Computed values

CsSr2AsCl2 (space group P-6m2) | PBEsol | single-crystal elastic constant C13: 12.27 GPa | single-crystal elastic constant C33: 51.61 GPa | single-crystal elastic constant C44: 11.64 GPa
LiNd2AgSb4 (space group P-4m2, tetragonal) | PET-OMat-S (machine-learned potential) (remark: without LO-TO splitting) | highest optical phonon frequency at Γ: 321 cm^-1
ordered Ge0.25Si0.75O2 (space group Immm, orthorhombic), shear strain of +3% between the [010] and [001] directions | r2SCAN | electron band mass: 0.40 m_0
BN (space group F-43m, cubic) | LDA | energy relative to wurtzite: -17.97 meV atom⁻¹
Pt2Ni2GeSi3 (space group Pm, monoclinic), +2% biaxial (010) strain at constant perpendicular cell length | PBE | average DOS within approximately ±0.2 eV of the Fermi level: 0.365 states/eV per atom | strain energy: 11.43 meV atom⁻¹ | average of the two in-plane principal stresses (tension taken as positive): 6.271 GPa
InGaSb2 (space group P3m1) | SCAN | atomic volume: 32 Å^3/atom
WO2, freestanding sheet | rev-vdW-DF2 | computed lowest direct bandgap: 2.008 eV
ordered Ge0.75Si0.25 (space group C2/m, monoclinic), (100)-plane biaxial strain: +0.8% | GW (G0W0 from PBE) | computed VBM–CBM gap: 0.7 eV
MoSiC2 (space group P3m1, trigonal), (11-20)-plane biaxial strain: +4.5% | optB86b-vdW | average DOS within approximately ±0.4 eV of the Fermi level: 0.473 states/eV per atom
B2 CoAl (space group Pm-3m, cubic) | PBE | average DOS within approximately ±0.2 eV of the Fermi level: 0.430 states/eV per atom
CdBeSeTe (space group P3m1) | PET-MAD-S 1.6 (machine-learned potential) | heat of formation: -0.5 eV per atom
TaVNb2O10 (space group P1, triclinic), -4.5% biaxial (010) strain at constant perpendicular cell length | MACE-MPA-0 (machine-learned potential) | strain energy: 57.59 meV atom⁻¹ | average of the two in-plane principal stresses (tension taken as positive): -13.49 GPa
Au3Zn (space group Pm-3m, cubic) | PBEsol (remark: without LO-TO splitting) | highest optical phonon frequency at Γ: 153 cm^-1
GePdO2 (space group P4/mmm, tetragonal) | PBEsol | density ρ: 7.263 g/cm3 | mean distance to the closest neighbouring atom: 2.130 Å | length of lattice vector a: 4.009 Å | unit-cell edge length c: 3.002 Å | mean bond length between the Ge site and its 8 nearest neighbours: 2.504 Å
Ba2BiTaO6 (space group Pmm2, orthorhombic), uniaxial [001] strain of +2% | HSE06@PBE | computed lowest direct bandgap: 3.401 eV [observed: Ba2BiTaO6 (R-3): band gap = 3.2 eV (film, 40 nm, optical absorption)]
NaBi (space group P4/mmm, tetragonal), at a pressure of 1 GPa | CHGNet 0.3.0 (machine-learned potential) | lowest optical-branch frequency at the BZ center (negative for an imaginary mode): 77.04 cm^-1
AlB2-type NbB2 (space group P6/mmm, hexagonal), uniaxial [1-100] strain of +1.5% | RPBE | atomic volume: 9 Å^3/atom
ordered Mg0.5Zn0.5F2 (space group I41/a, tetragonal) | PBE | atomic volume: 12 Å^3/atom
V2Mo2Ge3Si5 (space group Amm2, orthorhombic), using the Nb2Mo2Ge3Si5 cell parameters | optB88-vdW | average DOS within approximately ±0.4 eV of the Fermi level: 0.413 states/eV per atom
ScCu3Se3 (space group R-3, rhombohedral), (0001)-plane biaxial strain: -1.5% | PBEsol | atomic volume: 18 Å^3/atom
ZrHf4N5 (space group Immm) | PBEsol | atomic volume: 11 Å^3/atom
RuMo (space group Cmmm, orthorhombic) | PET-OMat-S (machine-learned potential) | atomic volume: 15 Å^3/atom
Janus PtSSe (space group P3m1, trigonal) | vdW-DF-cx | atomic volume: 19 Å^3/atom
Lu4AlNbO10 (space group Cc, monoclinic), +4.5% biaxial (001) strain at constant perpendicular cell length | r2SCAN+D3(BJ) | hole conductivity effective mass (directional harmonic mean): 6.567 m_0
Cs5RbI6 (space group P-3m1, trigonal) | LDA | computed VBM–CBM gap: 3.6 eV
Rb2CsScF6 (space group I4/m, tetragonal), (110)-plane biaxial strain: +1.2% | HSE06 | computed lowest direct bandgap: 8.232 eV
alpha-quartz SiO2, uniaxial [0001] strain of +2% | non-SCC DFTB (tight binding) | strain energy: 1.064 meV atom⁻¹ | applied uniaxial stress (σ > 0 for tension): 1.364 GPa
YScAl2O6 (space group Imm2) | HSE06 | computed VBM–CBM gap: 5.6 eV
WReSe2Te2 (space group P3m1, trigonal) | PBE+rVV10L | atomic volume: 23 Å^3/atom
Sn3Si3C2Ge4 (space group Pmm2, orthorhombic) | LDA | average DOS within approximately ±0.4 eV of the Fermi level: 0.140 states/eV per atom
ordered WSe0.5Te1.5 (space group P3m1, trigonal) | r2SCAN+D3(BJ) (remark: without LO-TO splitting) | highest optical phonon frequency at Γ: 278 cm^-1
NbW3CN3 (space group Cm, monoclinic), (001)-plane biaxial strain: -1.5% | PBE | computed VBM–CBM gap: 0.0 eV